Hf1 S1 Se3 Sn1 (P3m1)
functional: r2SCAN+D3(BJ)
length of lattice vector a: 3.744 angstrom
c-axis lattice parameter: 12.27 angstrom
theoretical density: 6.311 g/cm3
mean nearest-neighbor separation: 2.644 angstrom
minimum distance from Hf to its nearest neighbors: 2.661 angstrom
maximum first-shell bond length around hafnium: 2.664 angstrom

trirutile ZnTa2O6, -2.4% uniaxial strain along [110]
functional: DFT-PBE
length of lattice vector a: 4.739 angstrom
c-axis lattice parameter: 9.358 angstrom
theoretical density: 8.271 g/cm3
mean nearest-neighbor separation: 2.001 angstrom
minimum distance from O to its nearest neighbors: 1.974 angstrom
maximum first-shell bond length around oxygen: 2.184 angstrom

SnPtSe4 (P-3m1), -0.75% biaxial strain in the (0001) plane
functional: rVV10
length of lattice vector a: 3.853 angstrom
c-axis lattice parameter: 11.27 angstrom
theoretical density: 7.215 g/cm3
mean nearest-neighbor separation: 2.671 angstrom
minimum distance from Sn to its nearest neighbors: 2.765 angstrom
maximum first-shell bond length around tin: 2.765 angstrom

CoPt2NiSi4 (Pm)
functional: DFT-PBEsol
length of lattice vector a: 5.311 angstrom
lattice parameter b: 3.404 angstrom
c-axis lattice parameter: 5.835 angstrom
theoretical density: 9.763 g/cm3
mean nearest-neighbor separation: 2.306 angstrom
lattice parameter β (conventional cell): 90.14 °

Al1 Fe1 Tb1 (Amm2)
functional: DFT-PBE
length of lattice vector a: 8.731 angstrom
lattice parameter b: 5.411 angstrom
c-axis lattice parameter: 9.234 angstrom

CuAu-ordered Ga2SbAs (P-4m2), +1.6% biaxial strain in the (110) plane
functional: DFT-PBE
length of lattice vector a: 4.244 angstrom
c-axis lattice parameter: 6.087 angstrom
theoretical density: 5.095 g/cm3
mean nearest-neighbor separation: 2.584 angstrom
minimum distance from Sb to its nearest neighbors: 2.669 angstrom
maximum first-shell bond length around antimony: 2.669 angstrom

Bi4 Se1 Te5, freestanding sheet, +3.6% uniaxial strain in its plane, at right angles to a shortest lattice vector
functional: DFT-PBEsol
length of lattice vector a: 4.269 angstrom
lattice parameter b: 7.721 angstrom
mean nearest-neighbor separation: 3.064 angstrom
thickness excluding van der Waals radii: 7.380 angstrom
minimum distance from Te to its nearest neighbors: 3.038 angstrom
maximum first-shell bond length around tellurium: 3.205 angstrom

Ba1 O3 Ti1 (Amm2), -3% biaxial strain in the (001) plane
functional: DFT-PBE
length of lattice vector a: 3.853 angstrom
lattice parameter b: 5.601 angstrom
c-axis lattice parameter: 5.924 angstrom
theoretical density: 6.058 g/cm3
mean nearest-neighbor separation: 2.047 angstrom
minimum distance from Ba to its nearest neighbors: 2.749 angstrom
experimental value: Ba1 O3 Ti1 (Amm2): a = 3.986, b = 5.674, c = 5.69 Å (diffraction, on the paper's own axes); unstrained Ba1 O3 Ti1 (perovskite, P4mm): density 6 g/cm³ (approximate)

Co4 Si4 Ti1 V2 Zr1 (Pm), -1% biaxial strain in the (001) plane
functional: DFT-PBE
length of lattice vector a: 6.074 angstrom
lattice parameter b: 3.623 angstrom
c-axis lattice parameter: 7.000 angstrom
theoretical density: 6.350 g/cm3
mean nearest-neighbor separation: 2.362 angstrom
minimum distance from Si to its nearest neighbors: 2.234 angstrom

Re1 S2 Se2 W1 (P3m1)
functional: PBE+D3(BJ)
length of lattice vector a: 3.186 angstrom
c-axis lattice parameter: 12.50 angstrom
theoretical density: 8.947 g/cm3
mean nearest-neighbor separation: 2.443 angstrom
minimum distance from W to its nearest neighbors: 2.407 angstrom
maximum first-shell bond length around tungsten: 2.530 angstrom

Ge2 N4 Si1 (Pm), -1% uniaxial strain along [010]
functional: DFT (LDA)
length of lattice vector a: 7.870 angstrom
lattice parameter b: 2.977 angstrom
c-axis lattice parameter: 7.881 angstrom
theoretical density: 4.755 g/cm3
mean nearest-neighbor separation: 1.771 angstrom
minimum distance from N to its nearest neighbors: 1.733 angstrom

Ge1 O6 Si2 (C222), -1.6% biaxial strain in the (001) plane
functional: DFT-PBE
length of lattice vector a: 5.084 angstrom
lattice parameter b: 8.957 angstrom
c-axis lattice parameter: 5.811 angstrom
theoretical density: 2.821 g/cm3
mean nearest-neighbor separation: 1.634 angstrom
minimum distance from Ge to its nearest neighbors: 1.741 angstrom

Ge3 Si7 W5 (Fmm2), -2% uniaxial strain along [100]
functional: DFT-PBE
length of lattice vector a: 4.526 angstrom
lattice parameter b: 23.14 angstrom
c-axis lattice parameter: 8.022 angstrom
theoretical density: 10.54 g/cm3
mean nearest-neighbor separation: 2.613 angstrom
minimum distance from Ge to its nearest neighbors: 2.631 angstrom

Au1 Te2 Tl1 (I-4m2), -2.25% biaxial strain in the (001) plane
functional: DFT-PBEsol
length of lattice vector a: 3.668 angstrom
c-axis lattice parameter: 16.67 angstrom
theoretical density: 9.721 g/cm3
mean nearest-neighbor separation: 2.864 angstrom
minimum distance from Au to its nearest neighbors: 2.683 angstrom
maximum first-shell bond length around gold: 2.683 angstrom

RbH8InN4 (P4/n), +0.75% biaxial strain in the (001) plane
functional: DFT-PBEsol
length of lattice vector a: 7.648 angstrom
c-axis lattice parameter: 5.391 angstrom
theoretical density: 2.785 g/cm3
mean nearest-neighbor separation: 1.245 angstrom
minimum distance from H to its nearest neighbors: 1.028 angstrom
maximum first-shell bond length around hydrogen: 1.031 angstrom

Hf1 O4 Sn1 (R-3m)
functional: DFT-PBEsol
length of lattice vector a: 3.518 angstrom
c-axis lattice parameter: 18.11 angstrom
theoretical density: 9.273 g/cm3
mean nearest-neighbor separation: 2.171 angstrom
minimum distance from Sn to its nearest neighbors: 2.176 angstrom
maximum first-shell bond length around tin: 2.264 angstrom

Nb1 O2 (I41/amd)
functional: DFT-r2SCAN
length of lattice vector a: 4.014 angstrom
c-axis lattice parameter: 8.800 angstrom
theoretical density: 5.851 g/cm3
mean nearest-neighbor separation: 2.008 angstrom
minimum distance from Nb to its nearest neighbors: 2.008 angstrom
maximum first-shell bond length around niobium: 2.149 angstrom
experimental value: Nb1 O2 (tetragonal, I41/a): density 5.9 g/cm³ (theoretical density)

Fe1 Li2 Te2 (P-4m2), +1% biaxial strain in the (001) plane
functional: DFT-PBE
remark: not the ground state
length of lattice vector a: 4.454 angstrom
c-axis lattice parameter: 6.598 angstrom
theoretical density: 4.123 g/cm3
mean nearest-neighbor separation: 2.738 angstrom
minimum distance from Li to its nearest neighbors: 2.715 angstrom
maximum first-shell bond length around lithium: 2.830 angstrom

Ag5 Br4 F1 (I4/mmm)
functional: DFT-PBEsol
length of lattice vector a: 9.130 angstrom
c-axis lattice parameter: 5.425 angstrom
theoretical density: 6.447 g/cm3
mean nearest-neighbor separation: 2.560 angstrom
minimum distance from Br to its nearest neighbors: 2.692 angstrom
maximum first-shell bond length around bromine: 2.841 angstrom

B8 Cr3 V9 (P2/m)
functional: DFT-PBE
length of lattice vector a: 5.663 angstrom
lattice parameter b: 3.005 angstrom
c-axis lattice parameter: 11.33 angstrom
lattice parameter β (conventional cell): 90.00 °

Sb2 Sc2 Se3 Te3 (Cm), at 4.5 GPa
functional: PBE+D3(BJ)
length of lattice vector a: 18.86 angstrom
lattice parameter b: 3.939 angstrom
c-axis lattice parameter: 6.813 angstrom
theoretical density: 6.300 g/cm3
mean nearest-neighbor separation: 2.731 angstrom
avg. NN distance at the Sc site (6 neighbors): 2.807 angstrom

CdSnO2 (P4/nmm), at 1 GPa
functional: r2SCAN+D3(BJ)
length of lattice vector a: 3.997 angstrom
c-axis lattice parameter: 7.774 angstrom
theoretical density: 7.034 g/cm3
mean nearest-neighbor separation: 2.221 angstrom
minimum distance from Cd to its nearest neighbors: 2.205 angstrom
maximum first-shell bond length around cadmium: 2.205 angstrom

Al1 C2 Mg1 Ni6 (P4/mmm), at 10 GPa
functional: DFT-PBE
length of lattice vector a: 3.731 angstrom
c-axis lattice parameter: 7.490 angstrom
theoretical density: 6.808 g/cm3
mean nearest-neighbor separation: 2.010 angstrom
minimum distance from Al to its nearest neighbors: 2.550 angstrom
maximum first-shell bond length around aluminum: 2.638 angstrom

Hf1 O8 Zr3 (I-42m), -0.8% biaxial strain in the (110) plane
functional: DFT-PBE
length of lattice vector a: 5.108 angstrom
c-axis lattice parameter: 10.45 angstrom
theoretical density: 7.067 g/cm3
mean nearest-neighbor separation: 2.072 angstrom
minimum distance from Hf to its nearest neighbors: 2.059 angstrom
maximum first-shell bond length around hafnium: 2.070 angstrom

Bi1 Sb3 Se1 Te5 (Imm2), +1.5% biaxial strain in the (001) plane
functional: DFT-PBEsol
length of lattice vector a: 4.432 angstrom
lattice parameter b: 6.341 angstrom
c-axis lattice parameter: 21.79 angstrom
theoretical density: 7.004 g/cm3
mean nearest-neighbor separation: 3.052 angstrom
minimum distance from Bi to its nearest neighbors: 3.116 angstrom

KScNb2O6 (P4/mmm)
functional: DFT-PBE
length of lattice vector a: 4.019 angstrom
c-axis lattice parameter: 7.936 angstrom
theoretical density: 4.739 g/cm3
mean nearest-neighbor separation: 2.147 angstrom
minimum distance from Sc to its nearest neighbors: 2.685 angstrom
maximum first-shell bond length around scandium: 2.842 angstrom

PbCaZr2O6 (P4/mmm)
functional: DFT-PBEsol
length of lattice vector a: 4.116 angstrom
c-axis lattice parameter: 8.242 angstrom
theoretical density: 6.252 g/cm3
mean nearest-neighbor separation: 2.219 angstrom

S4 Sn1 V1 (P-3m1), -1% uniaxial strain along [1-100]
functional: PBE+D3(BJ)
length of lattice vector a: 3.450 angstrom
c-axis lattice parameter: 11.30 angstrom
theoretical density: 4.222 g/cm3
mean nearest-neighbor separation: 2.460 angstrom
minimum distance from S to its nearest neighbors: 2.397 angstrom
maximum first-shell bond length around sulfur: 2.531 angstrom

rutile-type SiO2
functional: DFT (LDA)
length of lattice vector a: 4.171 angstrom
c-axis lattice parameter: 2.677 angstrom
theoretical density: 4.283 g/cm3
mean nearest-neighbor separation: 1.763 angstrom
experimental value: a = 4.18, c = 2.66 Å (stishovite, 298 K), density 4.28 g/cm³ (stishovite, 298 K, crystallographic)

Ga2 In2 P3 Sb1 (Amm2), -1.6% uniaxial strain along [100]
functional: DFT-PBE
length of lattice vector a: 4.116 angstrom
lattice parameter b: 8.324 angstrom
c-axis lattice parameter: 11.99 angstrom
theoretical density: 4.718 g/cm3
mean nearest-neighbor separation: 2.487 angstrom
minimum distance from P to its nearest neighbors: 2.406 angstrom

HfMnP (Pnma)
functional: DFT-PBE
length of lattice vector a: 6.376 angstrom
lattice parameter b: 3.599 angstrom
c-axis lattice parameter: 7.451 angstrom
experimental value: a = 6.38, b = 3.61 Å (single crystal, single-crystal X-ray analysis, on the paper's own axes)

NbRhCoAg (Pmmm), +3% biaxial strain in the (001) plane
functional: DFT-r2SCAN
length of lattice vector a: 3.641 angstrom
lattice parameter b: 4.140 angstrom
c-axis lattice parameter: 3.924 angstrom
theoretical density: 10.18 g/cm3
mean nearest-neighbor separation: 2.676 angstrom
minimum distance from Ag to its nearest neighbors: 2.676 angstrom